DFT results

MgO4Zn3 [I-42m, no. 121] / DFT-LDA / calculated E_gap: 1.22 eV; vs expt.: Mg0.25Zn0.75O (alloy, wurtzite, P63mc): band gap = 3.8 eV (film, 300 K, optical absorption)
Al2CuRu [P4/mmm, no. 123], biaxially strained by -3% in the (100) plane / GGA-PBE / calculated E_gap: 0.00 eV
BiGaO3 [I4/mcm, no. 140] / DFT-LDA / calculated E_gap: 1.26 eV
cubic GeTe [Fm-3m] / GGA-PBE (remark: doubtful: the gap is so narrow that the bands may be crossed or inverted) / calculated E_gap: 0.09 eV; vs expt.: GeTe (distorted rock salt, R3m): band gap = 0.6 eV
alpha-CdSO4 [Pmn21], -1.5% biaxial strain in the (001) plane / WC / calculated E_gap: 3.01 eV
rock-salt CsF [Fm-3m] / revPBE+SOC / calculated E_gap: 5.80 eV; vs expt.: band gap = 10.0 eV
Co5NbTa2Ti2 [P4/mmm, no. 123], under biaxial strain of +3% in the (110) plane, other dimensions fixed / vdW-DF / calculated E_gap: 0.00 eV
Hf3P2S3 [P-62m, no. 189], biaxially strained by -3% in the (0001) plane / GGA-PBEsol / calculated E_gap: 0.00 eV